Experimentally, Co (P63/mmc) has a band gap of 0 eV (a metal, no gap).
Task: estimate the optB88-vdW result for tetragonal cobalt (space group I4/mmm, tetragonal).
Answer: computed band gap 0.00 eV

Q: What does EV93 give for Zr3NiO (space group Cmcm)?
A: The computed band gap is 0.00 eV.

Q: What does PBEsol+DMFT give for rhombohedral Ti$_2$SbBi (space group R$\bar{3}$m, rhombohedral)?
A: The computed band gap is 0.00 eV.

Q: What does rVV10 give for rhombohedral carbonyl sulfide (space group R3m, rhombohedral) (at 4.5 GPa)?
A: The computed band gap is 3.88 eV.

Task: estimate the BEEF-vdW result for MnIrO4 (space group P21) (remark: doubtful).
Answer: computed band gap 0.00 eV

Task: estimate the TPSS result for rhombohedral Y$_2$ScAlO$_6$ (space group R$\bar{3}$, rhombohedral) (-0.8% uniaxial strain along [0001]).
Answer: computed band gap 4.52 eV

Q: What does HSE give for cubic CaCo$_3$V$_4$O$_{12}$ (space group Im$\bar{3}$, cubic) (remark: doubtful: the run may have ended in a false, metastable or unconverged electronic or spin state)?
A: The computed band gap is 0.00 eV.

Task: estimate the GGA-PBEsol result for orthorhombic CuNiSbS$_3$ (space group P2$_1$2$_1$2$_1$, orthorhombic) (-1% biaxial strain in the (001) plane).
Answer: computed band gap 0.25 eV

Task: estimate the r²SCAN result for tetragonal PbSiAs$_2$ (space group I$\bar{4}$2d, tetragonal) (remark: doubtful: the gap is so narrow that the bands may be crossed or inverted).
Answer: computed band gap 0.13 eV

Q: What does DD-r2SCANH give for CaPdO3 (space group P63/mmc)?
A: The computed band gap is 3.33 eV.

In experiments on unstrained AgAlS2 (I-42d), the band gap is 3.13 eV (single crystal, room-temperature gap).
Q: What does HSE give for AgAlS2 (space group Pna21) (+1.5% uniaxial strain along [001])?
A: The computed band gap is 3.25 eV.

Task: estimate the r²SCAN result for trigonal BaZrPd$_2$Sb$_2$ (space group P$\bar{3}$m1, trigonal) (-3% biaxial strain in the (0001) plane).
Answer: computed band gap 0.00 eV

Experimentally, unstrained InGaO3 (β-Ga2O3 type, C2/m) has a band gap of 3.3 eV (approximate).
Q: What does DD-r2SCANH give for InGaO$_3$ II (+3.38% shear strain between [11-20] and [0001])?
A: The computed band gap is 4.07 eV.

Task: estimate the HSEsol result for ScAu6Bi (space group P4/mmm).
Answer: computed band gap 0.00 eV

Task: estimate the rSCAN result for orthorhombic Pt$_2$Al (space group Pnma, orthorhombic) (+2.4% biaxial strain in the (010) plane).
Answer: computed band gap 0.00 eV

Task: estimate the rVV10 result for monoclinic C$_6$H$_{14}$Se$_5$ (space group C2, monoclinic) (at 3 GPa).
Answer: computed band gap 2.37 eV

Q: What does DD-r2SCANH give for CHN5O3 (space group Cc) (-1.6% uniaxial strain along [001])?
A: The computed band gap is 7.02 eV.

Q: What does BEEF-vdW give for cubic Ta$_2$MoOs (space group Fm$\bar{3}$m, cubic) (+1.5% biaxial strain in the (111) plane)?
A: The computed band gap is 0.00 eV.

Q: What does HSE give for AuAgPd2In2 (space group P3m1)?
A: The computed band gap is 0.00 eV.

Task: estimate the HSE06@PBE result for In2Ga2P3As (space group Pm).
Answer: computed band gap 0.96 eV

Task: estimate the GGA-PBEsol result for orthorhombic SrBrCl (space group Cmmm, orthorhombic).
Answer: computed band gap 4.76 eV

Q: What does DFT-LDA give for rhombohedral PbHg$_2$Zn$_2$Se$_5$ (space group R3m, rhombohedral)?
A: The computed band gap is 0.00 eV.

Task: estimate the rVV10 result for triclinic C$_{14}$H$_{12}$O$_8$S$_4$ (space group P$\bar{1}$, triclinic) (+1% biaxial strain in the (001) plane).
Answer: computed band gap 0.79 eV

Experiment gives NaTaO3 (perovskite) a band gap of 4.0 eV (undoped photocatalyst).
Task: estimate the HISS result for cubic sodium tantalate (space group Pm$\bar{3}$m, cubic) (on the lattice of NaUO3).
Answer: computed band gap 3.67 eV

Task: estimate the evGW@r2SCAN result for LiSr2AgO4 (space group P4/mmm).
Answer: computed band gap 3.21 eV

Experiment gives unstrained CdSnO3 (ilmenite, R-3) a band gap of 3.07 eV.
Task: estimate the evGW@r2SCAN result for ilmenite CdSnO3 (space group R-3) (+2.4% uniaxial strain along [1-100]).
Answer: computed band gap 2.89 eV

Task: estimate the r²SCAN result for MAX-phase Zr$_2$InN (-0.8% biaxial strain in the (0001) plane).
Answer: computed band gap 0.00 eV

Q: What does r²SCAN give for Ba3Zr2O7 (space group I4/mmm)?
A: The computed band gap is 3.71 eV.

When CrVO4 (phase II) is measured, the band gap is 2.6 eV.
Task: estimate the HSE result for α-MnMoO4-type chromium vanadate (space group C2/m, monoclinic).
Answer: computed band gap 3.30 eV

Task: estimate the r²SCAN result for orthorhombic BaYNaSe$_3$ (space group Cmcm, orthorhombic) (on the lattice of BaYAgSe3).
Answer: computed band gap 1.93 eV

Task: estimate the HSE result for rhombohedral NbCo (space group R$\bar{3}$m, rhombohedral).
Answer: computed band gap 0.00 eV

Task: estimate the vdW-DF-cx result for rhombohedral Ga$_5$AgSeS$_7$ (space group R3m, rhombohedral) (remark: doubtful: the gap is so narrow that the bands may be crossed or inverted).
Answer: computed band gap 0.10 eV